Calculations on CuCo₂Ni (space group P-6m2) with EAM (force field) yield a volume of 11.3 Å³ per atom.
Calculations on Au (space group Fm-3m) with WC yield a volume of 17.3 Å³ per atom. In the lab, Au (Fm-3m) shows a volume of 16.88 Å³/atom (293 K, diffraction).